Simulation summary

| crystal | space group | system | theory | remark | result | measured |
|---|---|---|---|---|---|---|
| W₂Ge₃ | C2/m | - | EV93 | - | mean density of states in a window of roughly ±0.2 eV centred on EF 0.415 states/eV per atom | - |
| ZrCoNiZn | F222 | +3% biaxial strain in the (110) plane | LAK | - | mean density of states in a window of roughly ±0.2 eV centred on EF 0.490 states/eV per atom; average Fermi velocity 3.935 10⁵ m/s | - |
| VSeS | Pm | ferromagnetic | HSE06+D3(BJ) | - | largest atomic spin magnetic moment 1.420 μ_B | - |
| Al₄N₂AsSb | P4̄m2 | - | r2SCAN | - | mean density of states in a window of roughly ±0.2 eV centred on EF 0.196 states/eV per atom | - |
| Al₂NiFe | P4/mmm | - | LDA | doubtful: it includes the strain energy of another functional's geometry | ΔHf -0.58 eV/atom | AlFe0.5Ni0.5 (alloy, Pm-3m): formation enthalpy -89 kJ/mol (high-temperature direct synthesis calorimetry) |
| FeCoSi | Pnma | +1.2% biaxial strain in the (010) plane | HSE06 | - | magnetic moment 1.22 μB per atom | - |
| titanium disulfide (TiS₂) | - | atomically thin sheet, both in-plane lattice constants changed by +1% | PBEsol | - | mean density of states in a window of roughly ±0.2 eV centred on EF 0.204 states/eV per atom; elastic strain energy 1.947 meV atom⁻¹; average in-plane stress σ2D (+ tensile, − compressive) 0.939 N/m | - |
| AlGaS3 | R3m | - | r2SCAN0 | - | calculated smallest valence-to-conduction band gap at the same k-point 3.057 eV | - |
| Li3LaAs2 | P-3m1 | - | PBEsol | - | direction-averaged hole mass mh (harmonic mean) 0.419 m_0 | - |
| Y6WO12 | R-3 | -1% uniaxial strain along [0001] | HSE06 | - | calculated smallest valence-to-conduction band gap at the same k-point 4.712 eV; elastic strain energy 1.040 meV atom⁻¹; uniaxial stress (tension positive) -2.311 GPa | - |
| NiAs-type SnPt | - | - | SCAN | - | calculated energy gap 0.00 eV | band gap 0 eV (B8_1, a metal, no gap) |
| V4Re5 | I4/mmm | - | PBEsol | - | volume per atom 13.7 Å3/atom | - |
| Cd₃Mg₃S₄Se₂ | P3m1 | (0001)-plane biaxial strain: -1.5% | PET-OMat-S (machine-learned potential) | - | volume per atom 25.4 Å3/atom | - |
| Ga₇As₆Sb | R3m | - | mBEEF | doubtful: it includes the strain energy of another functional's geometry | ΔHf -0.37 eV/atom | - |
| antimony trioxide (Sb₂O₃) | P2₁/m | - | rev-vdW-DF2 | - | volume per atom 17.5 Å3/atom | Sb2O3 (Fd-3m): volume 17.17 Å³/atom (diffraction) |
| SnBa | Cmcm | - | PET-OMat-S (machine-learned potential) | - | volume per atom 40.8 Å3/atom | volume 38.53 Å³/atom (diffraction) |